- Hf₄CoNi₃Si₄ (No. 6): PBEsol V/N 14.2 Å³ per atom
- RuNi₂Pt₂Pd (No. 123), under biaxial strain of +2% in the (001) plane: PET-OMat-S (machine-learned potential) V/N 13.9 Å³ per atom
- BaCuGa3 (I4mm): PET-OMat-S (machine-learned potential) V/N 22.0 Å³ per atom
- SrInAs (No. 187): PET-OMAD-S (machine-learned potential) V/N 27.7 Å³ per atom
- Ag₂BiGaSe₄ (No. 12): PET-OMat-S (machine-learned potential) V/N 22.9 Å³ per atom
- copper(I) dicyanamide (No. 62), under biaxial strain of +1% in the (001) plane: PBEsol V/N 14.1 Å³ per atom
- Ti₂V₂CN₃ (No. 65): PBEsol V/N 9.0 Å³ per atom
- Ta₇Co₆ mu phase, at 1.5 GPa: r2SCAN V/N 14.0 Å³ per atom
- CO2 (Pbcn): SevenNet-0+D3(BJ) (machine-learned potential) V/N 14.8 Å³ per atom; vs measured: CO2 (Pa-3): volume 14.82 Å³/atom (150 K, diffraction)
- Cu2Al5 (R-3m), +0.8% biaxial strain in the (0001) plane: SevenNet-l3i5 (machine-learned potential) V/N 14.8 Å³ per atom
- Y₄As₃ (No. 166), at 4 GPa: PET-OMat-S (machine-learned potential) V/N 25.2 Å³ per atom
- LaFe₂Sn (No. 194): MACE-MPA-0 (machine-learned potential) V/N 21.9 Å³ per atom
- ZrSi₄C₄Sn (No. 8): PBEsol V/N 13.7 Å³ per atom
- ordered BaIrAl₃.₅In₀.₅ (No. 10): PBEsol V/N 21.5 Å³ per atom
- ikunolite (Bi₄S₃): LAK (remark: doubtful: it relaxed to a cell whose proportions differ from the given one's by over 8%) V/N 31.9 Å³ per atom; vs measured: volume 27.83 Å³/atom (diffraction)
- TaNb₂N₃ (No. 155): TM V/N 10.8 Å³ per atom